BrI4In4Tl (Immm) | DFT (PBEsol) | formation energy: -0.61 eV per atom
post-perovskite GeMgO3, [010] axis strained uniaxially by +2.25% | optB88-vdW | E_strain: 4.214 meV atom⁻¹ | uniaxial stress (tension positive): 6.677 GPa
Mo2S2Se4Ta (P3m1) | r2SCAN+rVV10 | atomic volume: 20.2 Å³ per atom
CaLaPdAg (Amm2) | HSEsol | computed band gap E_g: 0.00 eV
anatase O2Ti (I41/amd) | DFT (PBEsol) (remark: doubtful: two programs disagree under PBEsol) | lattice thermal conductivity parallel to c (300 K): 5.459 W m⁻¹ K⁻¹; vs lab value: O2Ti (I41/amd): thermal conductivity 4.3 W/(m K) (film, 345 nm, along c, 295 K, time-domain thermoreflectance)
Pt-Ni-Ag compound Pt8NiAg (P2/m) | PET-OMat-S (machine-learned potential) | atomic volume: 15.3 Å³ per atom
Bi2SSeTe (P21/m) | rVV10 | bulk modulus B: 32 GPa
Ga5P2As3 (R3m), on the lattice of In5P2As3 | r2SCAN meta-GGA | computed band gap E_g: 0.00 eV; vs lab value: unstrained GaAs0.6P0.4 (alloy, F-43m): band gap 1.91 eV (300 K)
ordered Bi2S0.5Se1.5Te (R3m) | rVV10 | lowest q = 0 optical phonon frequency ν_opt (minus sign if imaginary): 18.14 1/cm
KBa2O6At (R-3) | HISS | atomic volume: 17.1 Å³ per atom
ordered CdS0.25Te0.75 (I-42m) | PBEsol+D3 | formation energy: -0.36 eV per atom
TiVGe4 (titanium vanadium germanide) (F222) | HISS | atomic volume: 14.6 Å³ per atom
V2RhC (vanadium rhodium carbide) (R3m) | DFT (PBEsol) | formation energy: -0.53 eV per atom
ordered Ge0.125Si0.875 (R3m) | r2SCAN meta-GGA | computed band gap E_g: 0.73 eV
TaW (Cmme) | r2SCAN+SOC | atomic volume: 16.8 Å³ per atom
YSi2 (yttrium silicide) (P6/mmm), [1-100] axis strained uniaxially by +2.4% | SevenNet-0 (machine-learned potential) | atomic volume: 19.3 Å³ per atom; vs lab value: unstrained YSi2 (P6/mmm): volume 17.71 Å³/atom (diffraction)
Al6As5Sb (P3m1) | r2SCAN meta-GGA (remark: doubtful) | effective mass of electrons: 0.41 m_0
RePtMo2S8 (rhenium platinum molybdenum sulfide) (P-6m2) | BEEF-vdW | density of states within about 0.4 eV of the Fermi energy: 0.466 states/eV per atom | spin polarization near the Fermi level: 8.91 % | maximum site-projected spin moment: 0.418 μ_B
TaV4W (F-43m) | optB88-vdW | atomic volume: 14.6 Å³ per atom
RbAgMgCl4 (rubidium silver magnesium chloride) (I4mm) | PET-OMat-S (machine-learned potential) | lowest q = 0 optical phonon frequency ν_opt (minus sign if imaginary): -70.12 1/cm
AgBr3 (silver bromide) (R-3m) | BEEF-vdW | atomic volume: 33.9 Å³ per atom
Zr-Pd-Zn compound Zr3Pd2Zn (P4mm) | DFT (PBEsol) | resistivity–mean free path product in the basal plane: 11.05 10⁻¹⁶ Ω m² | c-axis resistivity scaling figure of merit (ρ_0λ): 37.13 10⁻¹⁶ Ω m² | Voigt-Reuss-Hill Poisson ratio ν_VRH: 0.356 | longitudinal sound speed in the polycrystalline material: 4.778 km/s | transverse sound velocity v_t of the polycrystalline aggregate: 2.261 km/s | Debye temperature from elastic wave velocities: 289.2 K
CMoNTi (P31m) | r2SCAN+SOC | density of states within about 0.4 eV of the Fermi energy: 0.443 states/eV per atom
LiAgAl2Se4 (lithium silver aluminum selenide) (I-42m) | PET-OMAD-S (machine-learned potential) | stiffness matrix element C44: 19.03 GPa | Voigt-Reuss-Hill Poisson ratio ν_VRH: 0.340 | longitudinal sound speed in the polycrystalline material: 4.101 km/s | transverse sound velocity v_t of the polycrystalline aggregate: 2.021 km/s | Debye temperature from elastic wave velocities: 236.6 K
TaNbPd (P4/nmm) | HISS | density of states within about 0.4 eV of the Fermi energy: 0.597 states/eV per atom
Mg2ZnO3 (Immm), at 2 GPa | r2SCAN meta-GGA | lattice constant a: 2.978 Å | lattice constant b: 4.205 Å | lattice parameter c: 8.925 Å | mass per unit volume: 4.813 g/cm^3 | mean nearest-neighbour distance: 2.088 Å | minimum first-shell distance around Zn: 2.102 Å
Nb2PSi (P4mm) | DFT (PBEsol) | Debye temperature from elastic wave velocities: 492.6 K
Au-In compound Au2In3 (P-3m1) | MACE-MPA-0 (machine-learned potential) (remark: without LO-TO splitting) | maximum zone-center phonon frequency (no LO-TO splitting): 121 1/cm
Ba-Au-Zn-Sn compound BaAuZn2Sn (I4mm) | vdW-DF-C09 | atomic volume: 23.4 Å³ per atom
Zr-Ir-Pt-Ni compound ZrIrPtNi (Pmmm) | rMS-RPBEl | formation energy: -0.77 eV per atom
Hf-Au-Li compound Hf2Au3Li (P4mm) | DFT (PBEsol) | formation energy: -0.44 eV per atom
Ti-Mn-Fe compound Ti3Mn2Fe (P4/mmm), under biaxial strain of +1.5% in the (001) plane | LDA (VWN) | density of states within about 0.2 eV of the Fermi energy: 0.935 states/eV per atom | maximum site-projected spin moment: 0.000 μ_B